First-principles data

Crystal & Space group & System & Functional & Remark & Result & experimental value \\
\hline
In1 Sc1 Te2 & R3m, #160 & - & PET-OMat-S (machine-learned potential) & - & E$_{form}$ -0.86 eV per atom & - \\
wurtzite InP & P63mc & - & OFR2 & - & average volume per atom 25.4 Å³/atom & InP (F-43m): volume 25.41 Å³/atom (diffraction) \\
boron monoselenide & - & two-dimensional structure & HSE06+D3 & - & ionization energy 6.16 eV & - \\
CeZrS4 & P4/nmm & 2 + 2 superlattice & MS-PBEl & - & median ħω of optical transitions 2.753 eV & - \\
Co1 Mo2 Rh1 & P4/mmm, #123 & - & SevenNet-l3i5 (machine-learned potential) & - & G$_{Hill}$ 51.88 GPa; E$_{VRH}$ 145.8 GPa; elastic modulus C$_{11}$ 323.9 GPa; elastic modulus C$_{12}$ 174.6 GPa; elastic modulus C$_{13}$ 248.9 GPa; elastic modulus C$_{33}$ 354.1 GPa & - \\
Mo1 Ru2 Si2 Ta1 & Pmm2, #25 & 1 + 1 superlattice & mBEEF & - & N(E) within ~0.4 eV of E$_{F}$ 0.470 states/eV per atom & - \\
Mn4Co2SnSi & P-4m2 & 2 + 2 superlattice & MACE-MPA-0 (machine-learned potential) & - & E$_{form}$ -0.16 eV per atom & - \\
ZrTiSe4 & C2/m & - & AM05 & - & calculated bandgap energy 0.00 eV & - \\
In1 K2 O4 Sc1 & P$\bar{3}$m1, #164 & 1 + 1 superlattice & DD-RSH-CAM & - & median ħω of optical transitions 11.35 eV & - \\
Ca1 Cs1 Mg1 Rb1 Sb2 & Pm, #6 & 2 + 2 superlattice & GGA-PBEsol & doubtful & ε$_{∞}$ (isotropic average) 7.147; direction-averaged n(0) 2.674 & - \\
Al1 Co6 Ga1 & P4/mmm, #123 & 1 + 1 superlattice & r²SCAN & doubtful & average volume per atom 11.5 Å³/atom & - \\
BiSeI & P63mc & - & LDA & - & average volume per atom 32.6 Å³/atom & BiSeI (Pnma): volume 32.34 Å³/atom (293 K, diffraction) \\
Ba2 Ca2 Cd1 Mg3 & Fmmm, #69 & 1 + 1 superlattice & r2SCAN+SOC & - & E$_{form}$ -0.08 eV per atom & - \\
Bi1 In1 O8 V2 & I$\bar{4}$, #82 & 1 + 1 superlattice & sX-LDA & - & median ħω of optical transitions 7.189 eV & - \\
B2 Ti1 V1 & Amm2, #38 & 1 + 1 superlattice & PET-OMAD-S (machine-learned potential) & - & G$_{Hill}$ 186.4 GPa; E$_{VRH}$ 435.3 GPa; maximum phonon frequency at Γ (simulation cell) 762.0 cm^-1; ν$_{H}$ 0.168; polycrystalline longitudinal sound velocity 9.455 km s⁻¹; S-wave velocity of the polycrystalline material 5.974 km s⁻¹ & - \\
Cu4Ge2TeSSe4 & Cm & 1 + 1 superlattice & r²SCAN & doubtful: the gap is so narrow that the bands may be inverted & hole eff. mass (directional harmonic avg.) 0.622 m_0 & - \\